Computed values

Formula	Space group	Case	Theory	Remark	Result	experimental value
trisilver arsenide	P6_3/mmc	(0001) facet, 7.2 Å film	DFT (r2SCAN)	-	WF 4.71 eV	-
ordered Mg0.5Zn0.5S	Cm	-	PET-OMat-S (machine-learned potential)	-	cell volume per atom 21.7 Å^3/atom	-
Co3NiSi4	R3	-	RPBE	-	average DOS within approximately ±0.4 eV of the Fermi level 0.352 states/eV per atom	-
ordered NbAs0.5P0.5	Imm2	(010) facet, 5.1 Å film	WC+SOC	-	average DOS within approximately ±0.2 eV of the Fermi level 0.904 states/eV per atom	-
fluorite calcium difluoride	-	Se incorporated on the F sublattice (SeF), 1 in 16	DFT (r2SCAN)	doubtful: the cells may differ in a second way, such as a distortion that only some of them made, so their differences needn't come from the stated change	substitutional energy 8.71 eV	-
N3Ti2Zr	Immm	(001) facet, 18.4 Å film	DFT (PBEsol)	-	average DOS within approximately ±0.2 eV of the Fermi level 0.419 states/eV per atom	-
β-strontium disilicide	I4_1/amd	neutral interstitial O (O_{i}), 30-atom cell	DFT (PBE)	-	largest atomic shift in the host crystal 0.247 Å	-
Ge7C	P3m1	neutral Ge vacancy (site 2 of 7), 32-atom cell, Ge-rich	DFT (PBEsol)	-	E_f 1.64 eV	-
Cd3SSeTe	Imm2	(100) facet, 4.4 Å film	PBE0@PBE	-	theoretical energy band gap 3.08 eV	-
Ag3H4LiPd2	Amm2	(010) facet, 6.9 Å film	DFT (r2SCAN)	-	average DOS within approximately ±0.2 eV of the Fermi level 0.130 states/eV per atom	-
Mo	Im-3m	(111) surface, 9.9 Å film	DFT (PBE)	-	theoretical energy band gap 0.00 eV	bulk Mo (Im-3m): band gap 0 eV (a metal, no gap)
Cd8SSeTe6	Cm	-	DFT (PBEsol)	-	effective mass of electrons 0.06 m_0	-
tetragonal NaNbO3	P4/mbm	-	hybrid DFT (HSE06)	-	theoretical energy band gap 2.93 eV	NaNbO3 (Pbcm): band gap 3.4 eV (photoconductivity)
ordered ZnS0.5Te0.5	R3m	-	SevenNet-l3i5 (machine-learned potential)	-	heat of formation -0.57 eV per atom	-
CGe6Si	P3m1	B incorporated on the Ge sublattice (BGe) (site 3 of 6), 1 in 24	DFT (r2SCAN)	-	average DOS within approximately ±0.4 eV of the Fermi level 0.091 states/eV per atom	-
rutile vanadium(IV) oxide	P4_2/mnm	Cr incorporated on the vanadium sublattice (Cr_{V}), 25% Cr	DFT (PBEsol)	-	average DOS within approximately ±0.4 eV of the Fermi level 0.460 states/eV per atom; spin polarization P close to the Fermi level 75.67 %; net spin magnetisation per cell 5.01 μB; maximum local spin moment 2.501 μB	-
BiCu4S8Sb3	Pm	-	DFT (r2SCAN)	-	heat of formation -0.35 eV per atom	-
ditantalum pentoxide	Cmmm	Zr incorporated on the Ta sublattice (ZrTa), 1 in 8	revPBE	doubtful: it includes the strain energy of another functional's geometry	substitutional energy 0.58 eV	-
GaInSeTe	R3m	freestanding sheet, 3 layers	PBE+D3(BJ)	-	cleavage energy E_cl 0.34 J/m²	-
AlAsInP	Pm	neutral missing P atom (VP) (site 1 of 3), 24-atom cell	DFT (r2SCAN)	-	mean outward displacement of first-shell atoms from the defect site -0.060 Å; largest atomic shift in the host crystal 0.776 Å	-
Mo2Ti	Fmmm	(001) facet, 6.6 Å film	DFT (LDA)	-	WF 4.81 eV	-
ordered Ge0.5Si0.5O2	Cmmm	(100) facet, 15.3 Å film	WC	doubtful: it includes the strain energy of another functional's geometry	surface energy per unit area 1.36 J/m²	-
LiSbSn	Cmc2_1	(100) facet, 4.3 Å film	DFT (PBEsol)	-	average nearest-neighbor distance 2.765 Å; film thickness (nucleus to nucleus) 2.670 Å; separation of the closest pair of atoms 2.711 Å	-
MgO2	R-3m	(11-20) surface, 4.8 Å film	MACE-MPA-0 (machine-learned potential)	-	surface energy per unit area 1.47 J/m²	-